- FeB (iron monoboride) (space group Cmcm, No. 63): r²SCAN maximum magnetic moment on an individual atom 2.00 μ_B, saturation magnetisation μ_0M_s 1.39 T, absolute value of the spin polarization at E_F 48 %, magnetic energy difference ΔE = E_other − E_FM (lowest-energy other order) 41 meV per magnetic atom; vs experiment: FeB (FeB type, Pnma): saturation moment per atom = 0.56 μB (bulk magnetic measurements); FeB (Pnma): ordered moment = 1.1 μB (for Fe, 4 K, magnetisation)